Benchmark for LiNi2P2 (I4/mmm)

Lattice constant a
- calculated, DFT-r2SCAN: 3.739 Å
- calculated, DFT-PBEsol: 3.728 Å
- expt.: 3.764 Å (diffraction)

Lattice constant c
- calculated, DFT-PBEsol: 9.092 Å
- calculated, DFT-r2SCAN: 9.125 Å
- expt.: 9.202 Å (diffraction)

Volume
- calculated, optB88-vdW: 13.18 Å³/atom
- calculated, PET-OMat-S (machine-learned potential): 13.04 Å³/atom
- calculated, DFT-HSE06: 12.66 Å³/atom
- calculated, SG4: 12.59 Å³/atom
- calculated, PET-OMAD-S (machine-learned potential): 12.65 Å³/atom
- calculated, DFT-PBEsol: 12.62 Å³/atom
- calculated, DFT-PBE: 13.09 Å³/atom
- calculated, DFT-r2SCAN: 12.74 Å³/atom
- calculated, DFT (LDA): 12.31 Å³/atom
- expt.: 13.04 Å³/atom (diffraction)